V$_2$CN(110) slab in P4/mmm, tetragonal, 4.1 Å slab
functional: DFT (PBEsol)
work function: 3.9 eV

2H-AlP(10-10) slab, 16.7 Å slab
functional: DFT (PBE)
ionisation energy: 5.7 eV

wurtzite AlSb(10-10) slab, 15.0 Å slab
functional: DFT (PBEsol)
surface energy σ: 0.5 J/m2

HfZr$_4$Se$_{10}$(10-11) slab in R-3m, rhombohedral, 8.5 Å slab
functional: r2SCAN+SOC
CBM depth below vacuum: 5.5 eV

Au
functional: DFT (r2SCAN)
density of states within about 0.2 eV of the Fermi energy: 0.263 states/eV per atom
average Fermi velocity: 14.47 10⁵ m/s

y-Y$_2$Si$_2$O$_7$, Ba$_{Y}$ center, substitution level 1/8
functional: DFT (PBEsol)
net spin magnetisation per cell: 1 μB
maximum local spin moment: 0.319 μB

YCo$_3$NiB in P6/mmm, hexagonal
functional: DFT (PBEsol)
remark: doubtful
maximum local spin moment: 0.001 μB
DOS spin polarization near E$_F$: -28.88 %

WPtPd in Imm2, orthorhombic
functional: DFT (r2SCAN)
density of states within about 0.2 eV of the Fermi energy: 0.522 states/eV per atom
average Fermi velocity: 5.406 10⁵ m/s

WMoS$_4$ in Cm, monoclinic, 2D slab, 2 monolayers
functional: HSE06@PBE
computed bandgap energy: 1.8 eV
experiment: WMoS4 (alloy, P63/mmc): optical gap 1.87 eV (1 layer, reflectance contrast at room temperature)

GeSi$_3$ in P3m1, trigonal, Mg$_{Si}$ center (site 5 of 9), substitution level 1/27
functional: DFT (PBE)
substitution energy E$_{sub}$: 1.9 eV

Hf2Ti2C3N in R3m, B substituting for C (site 2 of 3), 16.7% B
functional: DFT (PBEsol)
density of states within about 0.4 eV of the Fermi energy: 0.220 states/eV per atom

W$_3$Ge$_2$Si$_4$(100) slab in C2/m, monoclinic, 5.9 Å slab
functional: MACE-MPA-0 (machine-learned potential)
surface energy σ: 1.9 J/m2